DFT results

HSE06 run on CuAu-type copper indium disulfide, +3% biaxial strain in the (110) plane finished: unit-cell edge length a = 3.933 Å, unit-cell edge length c = 5.689 Å, density ρ = 4.587 g/cm^3, mean nearest-neighbour (NN) spacing = 2.397 Å, minimum first-shell distance around In = 2.491 Å, d_max from In to its first coordination shell = 2.491 Å; vs observed: unstrained CuInS2 (tetragonal, I-42d): density 4.73 g/cm³; unstrained CuInS2 (P-4m2): a = 3.932, c = 5.498 Å (single crystal, single-crystal X-ray diffraction)